First-principles data

Q: What does HSE06+D3(BJ) give for MgSnO$_{3}$ (space group P2$_{1}$/m) (remark: without LO-TO splitting)?
A: The highest phonon wavenumber at q = 0 (without LO–TO splitting) is 793 1/cm.

Q: What does MACE-MPA-0 (machine-learned potential) give for RbNa2AgO2 (space group Pnnm)?
A: The Voigt–Reuss–Hill shear modulus is 14.78 GPa, the E$_{Hill}$ is 38.53 GPa, the polycrystalline Poisson's ratio ν (Hill average) is 0.304, the longitudinal wave velocity of the polycrystalline aggregate is 3.743 km s⁻¹, the polycrystalline transverse sound velocity is 1.987 km s⁻¹ and the Debye temperature from elastic constants is 243.3 K.

Q: What does HSE06 give for Si (space group C2/m) (under 1 GPa pressure)?
A: The calculated VBM–CBM gap is 0.81 eV.
In the lab, Si (diamond structure, Fd-3m) at ambient pressure shows a band gap of 1.1 eV (0 K).

Task: estimate the r²SCAN-L result for Y3TiN4 (space group Cmmm) (on the lattice of Y3ZrN4).
Answer: electronic density of states near the Fermi level (within about 0.2 eV) 0.238 states/eV per atom

Task: estimate the r2SCAN result for Na$_{3}$LiCl$_{2}$I$_{2}$ (space group C2).
Answer: D$_{calc}$ 2.507 g/cm^3, mean NN distance 2.597 angstrom, lattice parameter a 13.74 angstrom, lattice constant b 6.544 angstrom, c 6.473 angstrom and conventional unit cell angle β 114.2 degrees

Q: What does PBEsol give for AlB2-type MgB2 (space group P6/mmm) (+1.5% uniaxial strain along [11-20])?
A: The V/N is 9.6 A^3/atom.
In the lab, unstrained MgB2 (P6/mmm) shows a volume of 9.68 Å³/atom (diffraction).

Task: estimate the PBEsol result for ScTe (space group P63/mmc) (at 3 GPa).
Answer: electronic density of states near the Fermi level (within about 0.2 eV) 0.515 states/eV per atom

Task: estimate the PBEsol result for Cs$_{2}$V$_{2}$Br$_{5}$Cl (space group Amm2) (remark: not the ground state).
Answer: V/N 30.2 A^3/atom

Q: What does PBEsol+SOC give for BaSrCaFeO5 (space group Imm2) (at 8 GPa) (remark: doubtful)?
A: The magnetization M is 0.25 μB per atom.

Q: What does PBEsol+DMFT give for TiAgSn (space group F$\bar{4}$3m) (fixed ScAgSn cell)?
A: The calculated VBM–CBM gap is 0.00 eV.

Task: estimate the SevenNet-0 (machine-learned potential) result for Ti3Si4C7 (space group R3m) (remark: without LO-TO splitting).
Answer: highest phonon wavenumber at q = 0 (without LO–TO splitting) 828 1/cm

Q: What does HISS give for Pd$_{2}$InF$_{8}$ (space group C2/m) (-1% uniaxial deformation along [010])?
A: The V/N is 13.9 A^3/atom.

Task: estimate the PBEsol result for Sr$_{3}$N$_{2}$ (space group P$\bar{3}$m1).
Answer: electronic density of states near the Fermi level (within about 0.2 eV) 0.854 states/eV per atom

Q: What does HSE06 give for HfVAl (space group P4/nmm)?
A: The calculated VBM–CBM gap is 0.00 eV.

Q: What does PBEsol give for ordered Hf$_{0.5}$Zr$_{0.5}$Hg (space group P4mm)?
A: The electronic density of states near the Fermi level (within about 0.2 eV) is 0.887 states/eV per atom and the average Fermi velocity is 3.647 10⁵ m/s.

Task: estimate the LDA result for Y$_{2}$S$_{3}$ (space group C2/c).
Answer: E$_{f}$ -2.26 eV per atom
Measurements on Y2S3 (P21/m) find a formation enthalpy of -1180 kJ/mol (298 K).

Task: estimate the r²SCAN+rVV10 result for ordered MgSe$_{0.4}$Te$_{0.6}$ (space group R3m).
Answer: calculated VBM–CBM gap 2.33 eV

Task: estimate the HSE06 result for CaInCrF$_{6}$ (space group P312).
Answer: magnetization M 0.33 μB per atom

Task: estimate the r²SCAN+rVV10 result for PbPtS$_{3}$Te (space group P3m1).
Answer: softest optical mode frequency at q = 0 (negative if unstable) 15.47 1/cm

Task: estimate the LDA result for Hf2ZrAg (space group P4/mmm).
Answer: V/N 19.6 A^3/atom

Task: estimate the r2SCAN result for Ag$_{2}$Ga$_{2}$S$_{3}$Te (space group C2) (remark: without LO-TO splitting).
Answer: highest phonon wavenumber at q = 0 (without LO–TO splitting) 343 1/cm

Task: estimate the PBE0 result for Sr$_{4}$ZnCdBi$_{4}$ (space group Cm) (+1.2% isotropic strain within the (001) plane).
Answer: calculated VBM–CBM gap 0.86 eV

Q: What does PBEsol give for LaFeSi$_{3}$ (space group I4mm)?
A: The elastic constant C$_{33}$ is 218.8 GPa, the elastic constant C$_{44}$ is 75.35 GPa, the polycrystalline Poisson's ratio ν (Hill average) is 0.245, the longitudinal wave velocity of the polycrystalline aggregate is 6.318 km s⁻¹, the polycrystalline transverse sound velocity is 3.669 km s⁻¹ and the Debye temperature from elastic constants is 475.6 K.

Task: estimate the PBEsol result for D03 Mg3Y (space group Fm-3m).
Answer: V/N 23.9 A^3/atom